Computed values

Hg₂Sb₄O₅Br₄ [C2/c, No. 15] | DFT-HSE06 | computed band gap: 3.1 eV
Cd₂Au₄Ca [I4/mmm, No. 139] | r²SCAN+rVV10 | spin polarization P of the electric current (P < 0 for minority spin): 0.0 % | vF (rms): 8.66 10⁵ m/s | smallest principal value of the plasma frequency tensor: 5.07 eV | resistivity–mean free path product: 16.7 10⁻¹⁶ Ω m² | ρλ along the best axis: 15.8 10⁻¹⁶ Ω m² | ρ × λ (worst-case axis): 19.0 10⁻¹⁶ Ω m²
Rb2NbVO6 [C2/m] | DFT-PBEsol | E_f: -2.4 eV per atom
LaRuGeSi [Cmcm] | DFT-r2SCAN | bulk modulus of elasticity: 110 GPa | G: 67 GPa | Young's modulus E: 167 GPa
B₆Bi [Pm-3m, No. 221] | DFT-r2SCAN | average volume per atom: 11 A^3/atom
YSe2 [P4/nmm] | r²SCAN+rVV10, from the optical spectrum | Drude plasma energy ħω_p: 5.46 eV
SnSe [R-3m, No. 166] | vdW-DF-cx | mass density: 5.83 g cm⁻³ | E_compound − E_competing phases: 84 meV/atom | DOS(EF): 0.03 per eV per atom; vs measured: SnSe (orthorhombic distorted rock salt, Pnma): density = 6.18 g/cm³ (300 K)
Ti2CrFe4Be [P4/mmm] | DFT-r2SCAN | ρ(300 K): 29 μΩ-cm
MnAgBr₃ [R-3, No. 148] | r²SCAN+U+rVV10 | largest local moment: 4.55 μ_B | magnetisation μ0M: 0.00 T | energy of the lowest non-ferromagnetic order relative to the ferromagnetic state: -2.3 meV per magnetic atom
HoPd5Ge3 [Amm2] | PBEsol, quasi-harmonic to first order | direction-averaged linear CTE at 300 K from PBEsol: 14.1 ppm/°C | mean linear CTE (300–1000 K, PBEsol): 14.5 ppm/°C | average Grüneisen parameter at 300 K (PBEsol): 2.52 | PBEsol temperature derivative of pressure at constant volume at 300 K: 6.32 MPa/K
CsSbO₅H₄ [P-1, No. 2] | DFT-HSE06 | computed band gap: 5.4 eV
Zr₃Sb [Pm-3n, No. 223] | DFT-r2SCAN | net spin moment: 0.0 Bohr magnetons per atom
NbO₅P [Imm2, No. 44] | DFT-r2SCAN | average volume per atom: 12 A^3/atom; vs measured: NbO5P (P4/n): volume = 11.97 Å³/atom (diffraction)
KCl₂F [P-6m2, No. 187] | an optimally tuned hybrid | computed band gap: 7.6 eV
Pb₂Hg₃Na₃Sb [P6₃/mcm, No. 193] | DFT-r2SCAN | net spin moment: 0.0 Bohr magnetons per atom
BaCN₂ [Pnnm, No. 58] | r²SCAN+rVV10 | E_f: -1.0 eV per atom; vs measured: BaCN2 (phase not stated): formation enthalpy = -63.8 kcal/mol, or -0.692 eV/atom (298 K)